## half-Heusler TiPtSn
r2SCAN+D3 results
theoretical E_g (direct): 1.70 eV

## cesium erbium zinc telluride CsErZnTe3 in Cmcm, on the r2SCAN+rVV10 structure
G0W0 from HSE06 results
remark: 4f levels left out
theoretical E_g (direct): 2.83 eV
experiment: band gap = 2.12 eV (orthorhombic, approximate)

## silver vanadium oxide Ag3VO4 in C2/c
RPBE results
formation enthalpy: -1.1 eV/atom

## wurtz-stannite Cu2CdSiS4
PBE results
formation enthalpy: -0.5 eV/atom

## Li2ZrF6 in P-31m
PBEsol, harmonic, on the crystal relaxed again in that results
remark: without LO-TO splitting
maximum zone-center phonon frequency (no LO-TO splitting): 571 cm^-1

## rock-salt RbBr in Fm-3m
HSE06 results
cell volume per atom: 42 A^3/atom
experiment: volume = 40.65 Å³/atom (diffraction)

## alpha-TeO2 in P4_12_12, on the r2SCAN structure
r2SCAN with independent particles and HSE06's gap results
ε_inf: 4.86
experiment: electronic permittivity = 5.38 (alpha, tetragonal paratellurite, single crystal, along c, 300 K, FT-IR reflectance)

## AuCl3 in P21/c
rev-vdW-DF2 results
a-axis lattice constant: 6.454 Å
unit-cell edge length b: 11.031 Å
c-axis length: 6.485 Å
β: 114.14 degrees
experiment: a = 6.57, b = 11.04, c = 6.44 Å (X-ray cell quoted from Acta Cryst. 11, on the paper's own axes)

## tetragonal Ru2Ge3
PBEsol results
cell volume per atom: 15 A^3/atom
experiment: volume = 14.76 Å³/atom (diffraction)

## fcc Pb
HSE06 results
K_0: 45 GPa
experiment: bulk modulus = 46 GPa (fcc)

## Gd2CuO4 in I4/mmm
HSE06 results
formation enthalpy: -2.7 eV/atom

## Nb5Ga3 intermetallic in I4/mcm
optB88-vdW results
a-axis lattice constant: 10.345 Å
c-axis length: 5.077 Å
experiment: a = 10.306, c = 5.07 Å (W5Si3 type)

## C14 YOs2
PET-OMATPES (a learned potential that was trained on r2SCAN), at its own relaxed structure and not DFT's results
formation enthalpy: -0.4 eV/atom
experiment: formation enthalpy = -74.4 kJ/mol (powder, direct synthesis calorimetry at 1473 K)

## green phase BaTm2CuO5
PBE+D3 results
remark: 4f moments left out
spin moment of copper: 0.54 μB

## La4FeSb2Se10 in Pbcm
LDA results
cell volume per atom: 24 A^3/atom
experiment: volume = 25.19 Å³/atom (293 K, diffraction)

## spinel CdSc2S4, on the r2SCAN structure
HSE06 with spin-orbit coupling results
theoretical energy gap: 1.9 eV
experiment: optical gap = 2.3 eV (spinel, optical absorption)

## Heusler Ni2VSn
BLYP results
a-axis lattice constant: 6.161 Å
experiment: a = 6.035 Å (diffraction)

## molybdenum fluoride MoF5 in C2/m
vdW-DF3-opt2 results
theoretical E_g (direct): 0.23 eV

## SrIn2O4 in Pnma, on the r2SCAN structure
CAM-B3LYP results
theoretical energy gap: 6.5 eV
experiment: band gap = 3.6 eV (tunnel structure)

## wurtzite CdS in P63mc
BLYP results
remark: the highest polar mode's
TO phonon frequency at Γ: 204 cm^-1
experiment: zone-centre TO phonon = 235 cm⁻¹ (wurtzite, single crystal, E1)

## sellaite (MgF2), on the r2SCAN structure
HSE06 results
remark: on the structure from r²SCAN
ε_inf: 1.92
experiment: electronic permittivity = 1.91 (rutile)

## Li2GeO3 in Cmc2_1
r2SCAN+D3 results
formation enthalpy: -2.2 eV/atom

## NaIn(TeO3)2 in Pbca
PBE results
formation enthalpy: -1.3 eV/atom

## orthorhombic LaInO3 in Pnma
BEEF-vdW results
formation enthalpy: -2.5 eV/atom